{"formula": "NiZnC4N4", "sg": "P42/mcm", "case": "at 6 GPa", "xc": "DFT (PBEsol)", "V/N [Å³/atom]": 14.5}
{"formula": "GaAl2PAs2", "sg": "Imm2", "case": "-2% biaxial strain in the (100) plane", "xc": "PET-OMat-S+D3(BJ) (machine-learned potential)", "V/N [Å³/atom]": 21.3}
{"formula": "PF₃", "sg": "Ama2", "case": "(100) biaxial strain, ε = -1.5%", "xc": "HSE06+D3", "V/N [Å³/atom]": 17.9}
{"formula": "C₁₄H₁₄N₄O₆", "sg": "P1̄", "case": "pressure: 1.5 GPa", "xc": "PET-OMat-S+D3(BJ) (machine-learned potential)", "V/N [Å³/atom]": 8.3, "measured": "C14H14N4O6 (P-1) at ambient pressure: volume 9.58 Å³/atom (150 K, diffraction)"}
{"formula": "La2Cu2AlInGa4", "sg": "Pmm2", "case": "-0.75% biaxial strain in the (100) plane", "xc": "MACE-MPA-0 (machine-learned potential)", "V/N [Å³/atom]": 20.1}
{"formula": "Mo3Te4", "sg": "R-3", "xc": "PET-OMat-S (machine-learned potential)", "V/N [Å³/atom]": 26.1, "measured": "volume 24.94 Å³/atom (293 K, diffraction)"}
{"formula": "CsPo", "sg": "P6₃/mmc", "xc": "PET-MAD-S 1.6 (machine-learned potential)", "V/N [Å³/atom]": 56.0}
{"formula": "Ba₃MnSb₂O₆", "sg": "P3̄m1", "xc": "PET-OMat-S (machine-learned potential)", "V/N [Å³/atom]": 18.3}
{"formula": "U₂RuC₂", "sg": "I4/mmm", "xc": "MACE-MPA-0 (machine-learned potential)", "V/N [Å³/atom]": 14.7}
{"formula": "CuC2N3", "sg": "Pnma", "case": "-1% biaxial strain in the (001) plane", "xc": "r2SCAN meta-GGA", "V/N [Å³/atom]": 13.4}
{"formula": "Ca₈Mg₆AlCd", "sg": "Cmmm", "xc": "DFT (PBEsol)", "V/N [Å³/atom]": 28.8}
{"formula": "Sb₂Se₂Te", "sg": "R3̄m", "case": "-2% [0001] uniaxial strain", "xc": "r²SCAN+D4", "V/N [Å³/atom]": 28.6, "measured": "unstrained Sb2Se2Te (R3m): volume 28.79 Å³/atom (diffraction)"}
{"formula": "Cd2ZnS2Te", "sg": "P3m1", "case": "-1.5% uniaxial strain along [1-100]", "xc": "r2SCAN meta-GGA", "V/N [Å³/atom]": 26.3}
{"formula": "Cu₉In₂Ge", "sg": "P4/mmm", "case": "(110) biaxial strain, ε = +1%", "xc": "BEEF-vdW", "V/N [Å³/atom]": 14.4}
{"formula": "33R-SiC", "sg": "R3m", "case": "(101̄0) biaxial strain, ε = +1.2%", "xc": "r2SCAN meta-GGA", "V/N [Å³/atom]": 10.5, "measured": "unstrained SiC (P3m1): volume 10.34 Å³/atom (diffraction)"}
{"formula": "BiN₂F₅", "sg": "Immm", "case": "(100) biaxial strain, ε = +3%", "xc": "HSE06+D3", "V/N [Å³/atom]": 19.5}